Longitudinal speed of sound: theory against experiment

### rutile-type NiF2
| source | value | notes |
|---|---|---|
| DFT-PBE | 5.902 km/s | calculated |
| CHGNet 0.3.0 (machine-learned potential) | 4.591 km/s | calculated |
| r²SCAN+rVV10 | 5.95 km/s | calculated |
| RPBE | 5.66 km/s | calculated |
| DFT (r2SCAN) | 6.202 km/s | calculated |
| DFT-PBEsol | 6.07 km/s | calculated |
| DFT (LDA) | 6.24 km/s | calculated |
| rev-vdW-DF2 | 5.91 km/s | calculated |
| lab | 6.147 km/s | rutile, 300 K, isotropic Hill average from single-crystal elastic constants, ultrasonic pulse |

### anhydrite (CaSO4)
| source | value | notes |
|---|---|---|
| DFT-PBEsol | 6.027 km/s | calculated |
| DFT (r2SCAN) | 6.19 km/s | calculated |
| lab | 5.631 km/s | 295 K, Voigt-Reuss-Hill average of measured elastic constants |
| lab | 6.096 km/s | anhydrite |
| lab | 6.09 km/s | anhydrite, polycrystal, pore-free evaporite rock, mean value |

### rutile MgF2 (P42/mnm)
| source | value | notes |
|---|---|---|
| hybrid DFT (HSE06) | 7.414 km/s | calculated |
| GAM | 7.261 km/s | calculated |
| PBE0 | 7.407 km/s | calculated |
| DFT-PBEsol | 7.335 km/s | calculated |
| r²SCAN, from the elastic constants | 7.49 km/s | calculated |
| DFT (r2SCAN) | 7.49 km/s | calculated |
| lab | 7.41 km/s | rutile, polycrystal, 298 K, ultrasonic pulse |
| lab | 7.4 km/s | rutile, polycrystal |

### Fe3Al2Si3 (P-1)
| source | value | notes |
|---|---|---|
| DFT (r2SCAN) | 8.28 km/s | calculated |
| lab | 7.61 km/s | polycrystal, 98% dense, ultrasonic sing-around |

### geikielite (MgTiO3)
| source | value | notes |
|---|---|---|
| DFT-PBEsol | 8.686 km/s | calculated |
| DFT-PBE | 8.472 km/s | calculated |
| SevenNet-0 (machine-learned potential) | 8.271 km/s | calculated |
| r²SCAN+D3(BJ) | 8.923 km/s | calculated |
| PET-OMat-S (machine-learned potential) | 8.452 km/s | calculated |
| DFT (r2SCAN) | 8.926 km/s | calculated |
| PET-MAD-S 1.6+D3(BJ) (machine-learned potential) | 8.707 km/s | calculated |
| DFT (LDA) | 8.817 km/s | calculated |
| lab | 8.38 km/s | ilmenite structure, polycrystal |

### RbF (Fm-3m)
| source | value | notes |
|---|---|---|
| DFT (LDA) | 3.772 km/s | calculated |
| PBE+D4 | 3.459 km/s | calculated |
| MACE-MPA-0+D3(BJ) (machine-learned potential) | 3.37 km/s | calculated |
| SCAN | 3.626 km/s | calculated |
| lab | 3.42 km/s | rock salt, polycrystal |
| lab | 3.416 km/s | rock salt, 295 K, Hill average of single-crystal constants, ultrasonic pulse |

### Os (P63/mmc)
| source | value | notes |
|---|---|---|
| SCAN | 6.13 km/s | calculated |
| vdW-DF2 | 5.41 km/s | calculated |
| DFT-PBEsol | 5.987 km/s | calculated |
| DFT (r2SCAN) | 5.97 km/s | calculated |
| PET-OMat-S (machine-learned potential) | 5.66 km/s | calculated |
| revPBE+D3 | 5.98 km/s | calculated |
| DFT (LDA) | 6.03 km/s | calculated |
| DFT-PBE | 5.836 km/s | calculated |
| lab | 5750 m/s, or 5.75 km/s | polycrystal, 293 K |

### CdTiO3 (Pnma)
| source | value | notes |
|---|---|---|
| hybrid DFT (HSE06) | 7.42 km/s | calculated |
| DFT-PBEsol | 7.178 km/s | calculated |
| MACE-MPA-0+D3(BJ) (machine-learned potential) | 7.084 km/s | calculated |
| DFT (r2SCAN) | 7.37 km/s | calculated |
| lab | 7.22 km/s | perovskite structure, polycrystal, bulk density 6.331 g/cm3 |
| lab | 7.36 km/s | perovskite structure, polycrystal, bulk density 6.11 g/cm3 |

### bcc Rb
| source | value | notes |
|---|---|---|
| DFT (r2SCAN) | 1.61 km/s | calculated |
| lab | 1430 m/s, or 1.43 km/s | bcc, 293 K |
| lab | 1.496 km/s | 298 K, quasi-isotropic |

### Nb (Im-3m)
| source | value | notes |
|---|---|---|
| PBE+D3 | 5.02 km/s | calculated |
| LAK | 4.844 km/s | calculated |
| DFT-PBE | 4.95 km/s | calculated |
| optB88-vdW | 4.79 km/s | calculated |
| DFT (r2SCAN) | 4.93 km/s | calculated |
| DFT (LDA) | 4.97 km/s | calculated |
| SCAN | 4.79 km/s | calculated |
| ADP (force field) | 5.062 km/s | calculated |
| lab | 4.92 km/s | polycrystal, 293 K |
| lab | 4.986 km/s | 298 K, quasi-isotropic |
| lab | 5.03 km/s | ultrasonic |
| lab | 5.07 km/s | - |

### YBCO (Ba2YCu3O7)
| source | value | notes |
|---|---|---|
| vdW-DF-cx | 5.72 km/s | calculated |
| DFT-PBEsol | 5.72 km/s | calculated |
| r²SCAN+D3 | 5.86 km/s | calculated |
| DFT-PBE | 5.39 km/s | calculated |
| BLYP | 5.08 km/s | calculated |
| revPBE | 5.12 km/s | calculated |
| DFT (r2SCAN) | 5.76 km/s | calculated |
| DFT (LDA) | 5.94 km/s | calculated |
| lab | 4.2 km/s | ceramic, 300 K |

### YAP (YAlO3)
| source | value | notes |
|---|---|---|
| DFT (r2SCAN) | 8.39 km/s | calculated |
| SevenNet-0 (machine-learned potential) | 7.82 km/s | calculated |
| DFT-PBEsol | 8.195 km/s | calculated |
| hybrid DFT (HSE06) | 8.376 km/s | calculated |
| lab | 8.12 km/s | perovskite structure, polycrystal |
| lab | 8.127 km/s | isotropic value from measured K |